crystal  symmetry  experiment  method  V/N [Å³ per atom]
monoclinic Ca<sub>2</sub>Rh<sub>3</sub>Si<sub>5</sub>  C2/c, no. 15  -  r2SCAN  16.4
Sc2SnO5  Cmc21  -  r2SCAN  13.3
trigonal BaMg<sub>2</sub>P<sub>2</sub>  P-3m1, no. 164  -  r2SCAN+rVV10  24.9
triclinic MnTaO<sub>4</sub>  P-1, no. 2  -  r2SCAN  11.0
Pr2Zr2O7  Fd-3m  -  r2SCANh  14.1
Ru2VSi  Fm-3m  -  r2SCAN  12.8
SrBiO2Cl  Cmcm  -  r2SCAN+rVV10  19.6
Cu2Te  C2/m  -  r2SCAN+rVV10  18.8
tetragonal CuAgZn<sub>2</sub>  P4/mmm, no. 123  -  r2SCAN  14.0
CuIn2AsTe2  Cc  -  r2SCAN+rVV10  29.3
monoclinic Ba<sub>3</sub>Cu<sub>4</sub>As<sub>4</sub>  C2/m, no. 12  -  r2SCAN  23.7
monoclinic tetraboron carbide  Cm, no. 8  -  r2SCAN  7.2
Zr2N2S  P63/mmc  volume = 14.47 Å³/atom (diffraction)  r2SCANh  14.5
tetragonal Ti<sub>4</sub>CrTe<sub>2</sub>  I4/mcm, no. 140  -  r2SCAN  19.0
monoclinic Ga<sub>6</sub>S<sub>7</sub>  P2<sub>1</sub>/m, no. 11  -  r2SCAN  20.1
Dy5Ru2Te2  Cmce  -  r2SCAN  25.8
monoclinic CuSi<sub>2</sub>P<sub>3</sub>  Cc, no. 9  -  r2SCAN  17.8
orthorhombic SrInCl<sub>3</sub>  Cmcm, no. 63  -  rev-vdW-DF2  30.6
rhombohedral Ta<sub>4</sub>Nb<sub>4</sub>Ru  R3, no. 146  -  r2SCAN+rVV10  17.3
rhombohedral Ca<sub>3</sub>Au<sub>4</sub>  R-3, no. 148  -  r2SCAN+rVV10  22.7
triclinic La<sub>7</sub>Nb<sub>3</sub>W<sub>4</sub>O<sub>30</sub>  P-1, no. 2  -  HSE06  13.2
orthorhombic HfSnO<sub>4</sub>  Cmmm, no. 65  -  PBE0  12.3
monoclinic In<sub>2</sub>HfS<sub>3</sub>  P2<sub>1</sub>/m, no. 11  -  r2SCAN  25.4
ZnCo2S4  Fd-3m  -  r2SCAN  15.7